{"formula": "trigonal IrLiCs2Br6", "sg": "P-3m1, No. 164", "xc": "DFT (PBEsol)", "volume [Å³/atom]": 30.7}
{"formula": "Rb3BAs2", "sg": "C2/c", "observed": "volume 34.62 Å³/atom (diffraction)", "xc": "SevenNet-0 (machine-learned potential)", "remark": "doubtful: it relaxed to a cell whose proportions differ from the given one's by over 8%", "volume [Å³/atom]": 36.7}
{"formula": "rhombohedral InAuPdLa", "sg": "R3m, No. 160", "xc": "DFT (PBEsol)", "volume [Å³/atom]": 22.3}
{"formula": "ThSi2-type yttrium disilicide", "observed": "YSi2 (P6/mmm): volume 17.71 Å³/atom (diffraction)", "xc": "DFT (PBEsol)", "volume [Å³/atom]": 18.7}
{"formula": "monoclinic Ga5Au2", "sg": "C2/c, No. 15", "xc": "DFT (PBEsol)", "volume [Å³/atom]": 17.4}
{"formula": "monoclinic Ga3AlIn3P2As5", "sg": "Cm, No. 8", "xc": "MACE-MPA-0 (machine-learned potential)", "volume [Å³/atom]": 25.3}
{"formula": "Fe5Co3Pd2", "sg": "C2/m", "xc": "DFT (PBEsol)", "volume [Å³/atom]": 11.9}
{"formula": "monoclinic CdZnSiF8", "sg": "Cm, No. 8", "xc": "PET-MAD-S 1.6+D3(BJ) (machine-learned potential)", "volume [Å³/atom]": 11.1}
{"formula": "monoclinic BiSbS4", "sg": "Cm, No. 8", "xc": "HSE06+D3", "volume [Å³/atom]": 24.1}
{"formula": "tetragonal CuMoTiHf", "sg": "P4mm, No. 99", "xc": "DFT (PBEsol)", "volume [Å³/atom]": 15.9}
{"formula": "orthorhombic Hf6TeS", "sg": "I222, No. 23", "xc": "optPBE-vdW", "volume [Å³/atom]": 20.8}
{"formula": "monoclinic TaVO4", "sg": "P2_1/c, No. 14", "xc": "PET-OMat-S (machine-learned potential)", "volume [Å³/atom]": 11.6}
{"formula": "hexagonal boron nitride", "sg": "P-6m2, No. 187", "observed": "BN (F-43m): volume 5.91 Å³/atom (diffraction)", "xc": "rVV10", "volume [Å³/atom]": 9.1}
{"formula": "rhombohedral Pt6Fe7", "sg": "R-3m, No. 166", "xc": "PET-OMat-S (machine-learned potential)", "volume [Å³/atom]": 12.7}
{"formula": "9R-barium germanate", "xc": "DFT (PBEsol)", "volume [Å³/atom]": 12.9}
{"formula": "tetragonal W3Ta2", "sg": "P4/mmm, No. 123", "xc": "DFT (PBEsol)", "volume [Å³/atom]": 16.3}
{"formula": "monoclinic CuCo3Y8S4", "sg": "Cm, No. 8", "xc": "DFT (PBEsol)", "volume [Å³/atom]": 20.2}
{"formula": "Hf3ZrMo2Si4", "sg": "Amm2", "xc": "PET-MAD-S 1.6 (machine-learned potential)", "volume [Å³/atom]": 16.6}
{"formula": "orthorhombic NiCa2", "sg": "Cmcm, No. 63", "xc": "SevenNet-l3i5 (machine-learned potential)", "volume [Å³/atom]": 28.1}
{"formula": "perovskite cadmium metastannate", "xc": "HSE06 hybrid DFT", "volume [Å³/atom]": 12.1}
{"formula": "SrAu2P", "sg": "I-4m2", "xc": "SevenNet-0 (machine-learned potential)", "volume [Å³/atom]": 24.3}
{"formula": "Ni4Zn", "sg": "R-3m", "xc": "r2SCAN meta-GGA", "volume [Å³/atom]": 11.0}
{"formula": "L21 AlCo2Ta", "xc": "r2SCAN meta-GGA", "volume [Å³/atom]": 13.0}
{"formula": "cubic tellurium", "sg": "Pm-3m, No. 221", "observed": "Te (P3121): volume 33.99 Å³/atom (diffraction)", "xc": "r2SCAN meta-GGA", "volume [Å³/atom]": 32.4}